Computed values

Ag2GeTe3 (010) surface [Cmc21, No. 36], 7.6 Å thick film | HSE06 | γ_surf: 0.15 J/m^2
PdS (101) surface [P42/mmc, No. 131], 9.1 Å thick film | PBEsol | calculated E_gap: 0.32 eV; vs experiment: PdS (P42/m): band gap = 1.6 eV (approximate, n-type)
TaNb10 (100) surface [C2/m, No. 12], 16.2 Å thick film | HSE06 (remark: doubtful: it includes the strain energy of another functional's geometry) | γ_surf: 2.40 J/m^2
NbGaF6, slab cut parallel to the (001) plane, thickness ≈ 13 Å, indices referred to the ordered cell | r2SCAN | VBM depth below vacuum: 7.55 eV
Zr2NbRh [P4/mmm], Ir substituting for Rh, 1 in 8 | r²SCAN-L (remark: doubtful: it includes the strain energy of another functional's geometry) | substitution energy: -0.30 eV
InGa3AlSb5 [P1, No. 1], neutral antisite aluminum on the gallium sublattice (AlGa) (site 1 of 3), 30-atom cell, μi = μi(pure element) | PBEsol | ΔEf: -0.02 eV
wurtzite-derived MgGeN2, bismuth replacing germanium (BiGe), 1/8 substitution | SCAN (remark: doubtful: it includes the strain energy of another functional's geometry) | substitution energy: 4.40 eV
HfCrAl4 (001) surface [Pmma, No. 51], 19.7 Å thick film | r2SCAN | DOS near EF (about ±0.2 eV): 0.399 states/eV per atom | spin polarisation in the vicinity of the Fermi level: -20.78 % | highest spin magnetic moment among all atomic sites: 3.405 μB
TiNb4Mo5 [P4/mmm], (110) surface, 9.0 Å film | BEEF-vdW | DOS near EF (about ±0.2 eV): 0.999 states/eV per atom
GeSe [Imm2] | r2SCAN | calculated min. direct gap: 1.316 eV; vs experiment: GeSe (Pnma): smallest direct gap = 1.15 eV (single crystal, room-temperature absorption)
CoRuPt2Ni6Al6 [Imm2] | r2SCAN | mass density: 9.035 g cm⁻³ | average distance from each atom to its closest neighbor: 2.458 Å | a-axis length: 5.694 Å | b-axis length: 8.189 Å | lattice constant c: 8.390 Å | mean Co–neighbor distance (14 nearest neighbors): 2.707 Å
Ca2Cu3Zn [P63/mmc, No. 194] | WC | DOS near EF (about ±0.4 eV): 0.545 states/eV per atom
YPd6Cu6 [C2/m, No. 12], cadmium replacing palladium (CdPd) (site 3 of 3), 1/12 substitution | r2SCAN | substitution energy: 0.12 eV
NbAu2 (001) surface [Cmcm, No. 63], 4.8 Å thick film | LDA (remark: doubtful: it includes the strain energy of another functional's geometry) | γ_surf: 1.52 J/m^2
Zr4NO (110) surface [I41md, No. 109], 10.7 Å thick film | PBEsol | calculated E_gap: 0.00 eV
Cu2ZnGeTeSe3 [Cm, No. 8] | r2SCAN | calculated E_gap: 0.00 eV
LaCoC [P21/c, No. 14] | PET-OMat-S (machine-learned potential) | isotropic shear modulus μ (Hill approximation): 40.92 GPa | E_VRH: 109.4 GPa | Poisson's ratio (Voigt–Reuss–Hill average): 0.337 | polycrystalline longitudinal sound velocity: 4.721 km s⁻¹ | transverse wave speed cT in a polycrystalline solid: 2.344 km s⁻¹ | Debye temperature from elastic constants: 313.5 K
NbW2Mo4 [Fmmm], (100) surface, 7.9 Å film | PBEsol | γ_surf: 3.73 J/m^2
MgAuF5 [P-1, No. 2], neutral magnesium-site vacancy (VMg), 28-site supercell | r2SCAN | total spin magnetic moment of the cell: 2 μB | highest spin magnetic moment among all atomic sites: 0.471 μB
Mn2Ni5Si [Pbam], Fe substituting for Mn, 1 in 8 | PET-OMat-S (machine-learned potential) | substitution energy: 0.34 eV
TiTaCo2 (110) surface [P4/mmm, No. 123], 8.0 Å thick film | PBEsol | DOS near EF (about ±0.2 eV): 0.878 states/eV per atom
MgCdZnS3 (10-10) surface [P63mc, No. 186], 3.4 Å thick film | r2SCAN | EA: 3.40 eV
Sr3Mn2FeO9 [P3m1, No. 156], rubidium replacing strontium (RbSr) (site 2 of 3), 1/9 substitution | PBEsol | substitution energy: 4.64 eV
Pt8Sb [I4/mmm], neutral Pt vacancy (next to 11 Pt and 1 Sb), 27-atom cell | r2SCAN | average outward displacement of the defect's nearest neighbors: -0.064 Å | maximum atomic displacement in the host lattice: 0.146 Å